DFT results

Experiment gives Ru2FeSn (Fm-3m) an ordered moment of 3.16 μB (for Fe, 15 K, neutron powder diffraction). At the r2SCAN level, Heusler Ru2FeSn shows a density of states within about 0.2 eV of the Fermi level of 0.507 states/eV per atom, a mean Fermi velocity of 4.351 10⁵ m/s, a spin polarisation near the Fermi level of 22.78 % and a largest spin moment on one atom of 3.269 μB.

At the PBE level, ordered Ta0.5Nb0.5N (C2) shows a shortest distance from N to its first shell of neighbours of 2.213 Å and a longest distance from N to its first shell of neighbours of 2.276 Å.

According to PBE, AgBiO2 (P4mm) has a lowest optical phonon at the zone centre (negative if imaginary) of 85.27 cm⁻¹.

In experiments on unstrained ScN (Fm-3m), the Debye temperature is 721 K. At the SevenNet-0 (machine-learned potential) level, scandium nitride (Fm-3m) (lattice fixed to that of TiN) shows a longitudinal speed of sound in a polycrystal of 11.09 km/s, a transverse speed of sound in a polycrystal of 5.158 km/s and an elastic Debye temperature of 813.2 K.

At the SCAN level, ordered CdS0.5Se0.5 (R3m) shows a calculated smallest direct gap of 1.069 eV.

According to r2SCAN, AlB3N2As2 (Cm) has a volume of 11.0 Å³ per atom.

According to r2SCAN, alpha-GeTe (R3m) (-0.8% biaxial strain in the (11-20) plane) has a lowest optical phonon at the zone centre (negative if imaginary) of 100.1 cm⁻¹.

According to PBEsol, Al3PAs2 (P3m1) (under biaxial strain of +1.5% in the (0001) plane) has a volume of 22.6 Å³ per atom.